Computed values

- corundum-type indium oxide (R3̄c): HSE computed widest DOS gap near the Fermi level E_F 2.780 eV, computed energy gap between occupied and unoccupied states 2.780 eV [observed: optical gap 3.7 eV (corundum (α))]
- chalcopyrite silver indium selenide: LC-ωPBE computed widest DOS gap near the Fermi level E_F 5.601 eV, computed energy gap between occupied and unoccupied states 5.601 eV [observed: band gap 1.22 eV (single crystal, 295 K, optical absorption edge)]
- CsKAgSb (P2₁/m): r²SCAN computed widest DOS gap near the Fermi level E_F 1.252 eV, computed energy gap between occupied and unoccupied states 1.252 eV
- MgHg₂ZnS₄ (R3m), substitutional In on the Zn site, 1 out of 4: r²SCAN computed widest DOS gap near the Fermi level E_F 0.749 eV, computed energy gap between occupied and unoccupied states 0.000 eV
- ErAgW₂O₈ (C2/m), neutral O monovacancy (site 1 of 5), periodic cell with 24 atoms: MS1 (remark: doubtful) computed widest DOS gap near the Fermi level E_F 1.267 eV
- Ga14Se7Bi2Te12 (P1), close pair: r²SCAN computed widest DOS gap near the Fermi level E_F 0.541 eV, computed energy gap between occupied and unoccupied states 0.041 eV
- BiIn3Se6 (P21/m): HSE06+D3(BJ) computed widest DOS gap near the Fermi level E_F 1.658 eV, computed energy gap between occupied and unoccupied states 1.658 eV
- CsSnTe2S (P-1), Cl substituting for S, 1 in 6: HSE computed widest DOS gap near the Fermi level E_F 0.609 eV, computed energy gap between occupied and unoccupied states 0.000 eV
- Cd₂Zn₄S₃Se₃ (Pmm2), substitutional Bi on the Se site (site 2 of 3), 1 out of 6: HSE (remark: doubtful: the cell isn't fully relaxed) computed widest DOS gap near the Fermi level E_F 0.768 eV, computed energy gap between occupied and unoccupied states 0.000 eV
- ordered PtS₁.₅Se₀.₅ (P3m1), neutral Cu in an interstitial position, periodic cell with 36 atoms: HSE06+D3(BJ) computed widest DOS gap near the Fermi level E_F 0.385 eV, computed energy gap between occupied and unoccupied states 0.000 eV
- In₆AlP₆As (R3m), neutral In monovacancy (site 4 of 6), periodic cell with 42 atoms: r2SCAN+D3(BJ) (remark: doubtful: the moment doesn't fit the electron count, so bands are partly filled on this k-mesh) computed widest DOS gap near the Fermi level E_F 0.371 eV, computed energy gap between occupied and unoccupied states 0.000 eV
- Sr₂CoReO₆ (P2₁/c), substitutional N on the O site (site 1 of 3), 1 out of 24: PBE0 (remark: not the ground state) computed widest DOS gap near the Fermi level E_F 1.370 eV, computed energy gap between occupied and unoccupied states 1.370 eV, net spin magnetization integrated over the cell 9 Bohr magnetons, maximum spin magnetic moment on a single atom 2.677 Bohr magnetons